Crystal	Symmetry	Case	Functional	Resistivity from phonons at 300 K (in the basal plane) [μΩ cm]	Resistivity from phonons at 300 K (along c) [μΩ cm]	Electron-phonon coupling constant λ	Electrons' mean free path at 300 K [nm]	expt.
B2 AlRu	-	under uniaxial strain of -3.6% in the [001] direction, other dimensions fixed	r²SCAN	6.083	5.832	0.363	9.860	unstrained AlRu (Pm-3m): resistivity 14.3 μΩ cm (polycrystal, 300 K, van der Pauw)
hexagonal Cu4PtLa	P-6m2, #187	-	r²SCAN	29.91	11.73	0.295	7.874	-
MgTiRu2	P4/mmm	on the lattice of MgVRu2	PBEsol	14.13	18.51	0.542	5.290	-
hexagonal AlSc3O	P63/mmc, #194	-	r²SCAN	163.6	45.11	0.428	2.090	-